Computed values

FeVO₄-I; r2SCAN+U; computed change in the smallest direct energy gap per unit volumetric strain: 0.08 eV; d(log moment)/d(log volume): 0.06; K: 94.3 GPa [experiment: bulk modulus = 80 GPa (give or take 4, by x-ray diffraction under pressure, on a single crystal)]
orthorhombic Li₂PbTiO₄ in Pmn2₁, No. 31; r²SCAN; ⟨V_Bader⟩(Li): 3.3 Å3; ⟨V_Bader⟩(Pb): 23.2 Å3; ⟨V_Bader⟩(Ti): 8.3 Å3; ⟨V_Bader⟩(O): 16.5 Å3
trigonal BaCaPt₂As₂ in P3̄m1, No. 164; r²SCAN; electron occupation of the 5p subshell per barium atom: 6.0; occupied Ba 5p band centre relative to E_F: -13.35 eV; electron occupation of the 5d subshell per platinum atom: 9.2; occupied Pt 5d band centre relative to E_F: -3.05 eV; electron occupation of the 4s subshell per arsenic atom: 1.7; occupied As 4s band centre relative to E_F: -11.17 eV
Ba2Pt3CuSi4 in P-4m2; r²SCAN; abs(C_Q) for Cu: 5.67 MHz; highest NQR transition frequency for Cu: 2.84 MHz
CsHoHgTe3 in Cmcm; r2SCAN+rVV10; volume: 36 A^3/atom
rhombohedral UHBrCl in R3m, No. 160; r2SCAN+rVV10; ⟨V_Bader⟩(U): 20.1 Å3; ⟨V_Bader⟩(H): 7.3 Å3; ⟨V_Bader⟩(Br): 33.7 Å3; ⟨V_Bader⟩(Cl): 29.4 Å3
Lu5Pd2Sb in I4/mcm; r²SCAN; Fermi-level density of states: 0.44 per eV per atom
triclinic K₂Na₂P₄O₁₂·2H₂O in P1̄, No. 2; r²SCAN; C24: 4.6 GPa; C25: 1.1 GPa; C26: -1.2 GPa; C34: 1.1 GPa; C35: 2.7 GPa; C36: 0.0 GPa
SrMg2Ga4 in Immm; r²SCAN; electron occupation of the 4s subshell per gallium atom: 1.2; occupied Ga 4s band centre relative to E_F: -6.40 eV; electron occupation of the 4p subshell per gallium atom: 2.8; occupied Ga 4p band centre relative to E_F: -2.32 eV
orthorhombic Ti₃PN in Cmcm, No. 63; r²SCAN; hyperbolic bandwidth: 0.00 eV; avg. Im ε_inter for λ from 800 to 2500 nm: 42
Na2CrTi3(PO4)6 in P1; r2SCAN+U; average Na Bader charge: 0.91 e; average Cr Bader charge: 2.23 e; average Ti Bader charge: 2.52 e; average P Bader charge: 3.91 e; average O Bader charge: -1.46 e
GdCu3Fe4O12 in Im-3; r2SCAN+U; average Gd Bader charge: 2.18 e; average Cu Bader charge: 1.28 e; average Fe Bader charge: 1.93 e; average O Bader charge: -1.14 e